At the PBE level, the (110) surface of Pb5Se3Te2 (space group C2/m) (8.3 Å film) shows a conduction band minimum below the vacuum level of 3.71 eV.
In experiments on bulk SiO2 (P3121), the band gap is 8.6 eV (XPS valence edge plus core-level electron energy loss onset). According to MS2, the (0001) surface of alpha-quartz SiO2 (space group P3221) (9.1 Å film) has a computed Eg of 4.26 eV.